In the lab, Fe0.5Ni0.5 (alloy, Fm-3m) shows an ordered moment of 2.54 μB (single crystal, for Fe, 300 K, disordered, neutron scattering). We ran PBEsol on FeNi (space group No. 59) and found that its density of states N(E) averaged over approximately E_F ± 0.2 eV is 0.887 states/eV per atom, its spin polarization ratio near the Fermi energy is -50.57 %, its maximum site-projected spin moment is 2.481 Bohr magnetons, its Drude plasma energy ħω_p averaged over directions is 5.650 eV and its direction-averaged ρλ is 7.578 10⁻¹⁶ Ω m².
When MoRu (space group No. 221) is calculated with rSCAN, the density of states N(E) averaged over approximately E_F ± 0.2 eV is 1.066 states/eV per atom, the mean Fermi velocity ⟨v_F⟩ is 4.929 10⁵ m/s, the spin polarization ratio near the Fermi energy is 35.72 % and the maximum site-projected spin moment is 0.778 Bohr magnetons.
We ran PBE on Ni2Cu3 (space group No. 12) (+2% biaxial strain in the (001) plane, other dimensions held) (remark: doubtful) and found that its density of states N(E) averaged over approximately E_F ± 0.2 eV is 0.798 states/eV per atom.
We ran r²SCAN on a 2D slab of TaPtS3Se (-1% biaxial strain in its plane) and found that its density of states N(E) averaged over approximately E_F ± 0.2 eV is 0.592 states/eV per atom.
When molybdenum(IV) oxide (space group No. 164) is calculated with rev-vdW-DF2, the density of states N(E) averaged over approximately E_F ± 0.2 eV is 0.530 states/eV per atom, the mean Fermi velocity ⟨v_F⟩ is 3.231 10⁵ m/s and the relative energy E_rel (reference: Fd-3m structure) is -18.57 meV/atom.
When AuCuSn2 (space group Pmma) (+4.5% shear strain between [100] and [001]) is calculated with PBE+D3, the density of states N(E) averaged over approximately E_F ± 0.2 eV is 0.354 states/eV per atom.
When a 2D slab of MoReTe4 (+1.6% uniaxial strain along a shortest lattice vector) is calculated with LDA, the density of states N(E) averaged over approximately E_F ± 0.2 eV is 0.369 states/eV per atom.
When HfCo3C2 (space group No. 191) (on the lattice of HfCo3B2) is calculated with PBEsol, the density of states N(E) averaged over approximately E_F ± 0.2 eV is 0.658 states/eV per atom and the maximum site-projected spin moment is 0.000 Bohr magnetons.
When vanadyl molybdate (space group No. 107) (at 5 GPa) is calculated with r²SCAN, the density of states N(E) averaged over approximately E_F ± 0.2 eV is 0.274 states/eV per atom.
When Sn3Se2 (space group No. 11) is calculated with PBE, the density of states N(E) averaged over approximately E_F ± 0.2 eV is 0.223 states/eV per atom.
When Sc6FeSb2 (space group No. 189) (-1% biaxial strain in the (0001) plane) is calculated with r2SCAN+rVV10, the density of states N(E) averaged over approximately E_F ± 0.2 eV is 0.887 states/eV per atom.
We ran PBEsol on ThIr5 (space group No. 191) and found that its density of states N(E) averaged over approximately E_F ± 0.2 eV is 1.099 states/eV per atom.
We ran AM05 on half-Heusler MgCuSb (+1.5% biaxial strain in the (001) plane) and found that its density of states N(E) averaged over approximately E_F ± 0.2 eV is 0.146 states/eV per atom, its strain energy E_s is 3.390 meV/atom and its direction-averaged in-plane stress σ_ip (positive for tension) is 1.679 GPa.
When ZrTi2VSi4 (space group No. 47) (at 10 GPa) is calculated with PBE, the density of states N(E) averaged over approximately E_F ± 0.2 eV is 0.555 states/eV per atom.
We ran PBEsol on YbSi (space group No. 63) (+3% biaxial strain in the (100) plane) and found that its density of states N(E) averaged over approximately E_F ± 0.2 eV is 1.951 states/eV per atom.
Experimentally, unstrained Mn3SnC (cubic antiperovskite, Pm-3m) has an ordered moment of 2.4 μB (powder, for Mn, neutron diffraction). We ran PBEsol on Mn3SnC (space group No. 221) (-2% biaxial strain in the (001) plane) and found that its density of states N(E) averaged over approximately E_F ± 0.2 eV is 0.757 states/eV per atom, its spin polarization ratio near the Fermi energy is -37.87 % and its maximum site-projected spin moment is 1.098 Bohr magnetons.